According to PET-MAD-S 1.6 (machine-learned potential), Hf2 Mo3 N8 Ti3 in #6 has a shear modulus (Hill average) of 117.9 GPa, a Young's modulus (Hill average) of 308.9 GPa, a Poisson's ratio (Hill average) of 0.310, a longitudinal speed of sound in a polycrystal of 6.887 km/s, a transverse speed of sound in a polycrystal of 3.616 km/s and an elastic Debye temperature of 552.3 K.
At the DFT-PBE level, C2 Hf2 N1 Zr1 in #156 (+2.4% (0001) biaxial strain) shows a density of states within about 0.2 eV of the Fermi level of 0.178 states/eV per atom, an energy relative to the unstrained cell of 23.13 meV/atom and a mean in-plane stress, positive in tension of 12.01 GPa.
According to DFT-PBEsol, a sheet of GeSe (-0.8% uniaxial strain in its plane, at right angles to a shortest lattice vector) has a mean electron mass of 0.31 m_e.
At the MS2 level, Hg1 Mg1 Se2 in #156 (P3m1-ordered, unlike-pair fraction 38%) (remark: doubtful: it includes the strain energy of another functional's geometry) shows an energy of formation of -0.76 eV/atom.
At the HSE06@PBE level, Cd2 S1 Se1 in #31 (+0.5% (001) biaxial strain) shows a calculated band gap of 1.45 eV.
According to DFT-PBEsol, Pd1 Pt1 Si2 in #31 (-1.5% uniaxial strain parallel to [010]) has a volume of 14.6 Å³/atom.
According to DFT-PBEsol, C1 Si5 in #156 has a resistivity times mean free path, ρλ (along c) of 91.79 10⁻¹⁶ Ω m².
According to DFT-PBE, C2 Si1 in #156 (-1.2% (0001) biaxial strain) has a lowest optical phonon at the zone centre (negative if imaginary) of 226.9 cm⁻¹, a mean electronic relative permittivity of 7.039, a long-wavelength refractive index (mean over directions) of 2.653 and a birefringence (extraordinary less ordinary index) of -0.017.
At the DFT-PBEsol level, WC-type tantalum nitride shows a volume of 10.7 Å³/atom. Experiment gives it a volume of 10.78 Å³/atom (diffraction).
At the PBE+D3(BJ) level, HfZrS4 in P-3m1 (at 4 GPa) (remark: doubtful) shows a static permittivity of 33.8.
At the DFT-PBE level, Pt2Si in I4/mmm (+2.4% biaxial strain in the (110) plane) shows a lowest optical phonon at the zone centre (negative if imaginary) of 109.7 cm⁻¹.
At the DFT-PBE level, PtPdNi2Si4 in Pm (+1.2% biaxial strain in the (001) plane) shows a longest distance from Ni to its first shell of neighbours of 2.811 Å and a strain normal to the (001) plane of -1.175 %.
At the DFT-PBE level, Hg2 Se1 Te1 in #156 shows an energy of formation of -0.15 eV/atom.
According to HSE06@PBE, h-boron nitride in #194 (+2% (0001) biaxial strain) has a calculated band gap of 4.61 eV. In the lab, unstrained BN (hexagonal, P63/mmc) shows a band gap of 6.4 eV (approximate).
According to MACE-MPA-0 (machine-learned potential), VNbC2 in P-6m2 has a bulk modulus of 316 GPa.
At the DFT-PBEsol level, Ag2 O4 Ti1 Zn1 in #164 shows a density of 6.672 g/cm³, a mean distance to the nearest neighbour of 2.011 Å, a lattice constant a of 3.011 Å, a lattice constant c of 12.45 Å and a mean distance from the Zn site to its 6 nearest neighbours of 2.042 Å.